First-principles data

| Crystal | Space group | System | Functional | Mean atomic volume [Å³ per atom] | lab value |
|---|---|---|---|---|---|
| K2NiF4-type Ba2ZrO4 | - | [100] axis strained uniaxially by +1% | GGA-PBEsol | 16.7 | unstrained Ba2ZrO4 (I4/mmm): volume 17.16 Å³/atom (diffraction) |
| BaPdAlIn | R3m | - | r²SCAN | 27.2 | - |
| Ga4Al3P3Sb4 | R3m, rhombohedral | - | HSEsol | 24.6 | - |
| RbCsSc2S4 (rubidium cesium scandium sulfide) | P-6m2, hexagonal | - | WC | 24.2 | - |
| LaMoN3 (lanthanum molybdenum nitride) | Ama2, orthorhombic | - | PET-OMat-S (machine-learned potential) | 16.5 | - |
| Al2CS | P-4m2, tetragonal | under 4.5 GPa | r²SCAN | 14.7 | - |
| intermetallic Nb4Mo3Pt | Pmmm, orthorhombic | - | HSEsol | 16.2 | - |
| PbSnSeS | Pmm2, orthorhombic | (100)-plane biaxial strain: +2% | GGA-PBEsol | 26.8 | - |
| Ca2AlSi (calcium aluminum silicide) | Amm2, orthorhombic | - | GGA-PBEsol | 25.2 | - |
| intermetallic TiTa5Pt2 | P-4m2, tetragonal | - | EAM (force field) | 18.0 | - |
| InGe (indium germanide) | Fd-3m, cubic | - | TPSS | 22.0 | - |
| LiPdAu6 | I4/mmm | - | GGA-PBEsol | 16.2 | - |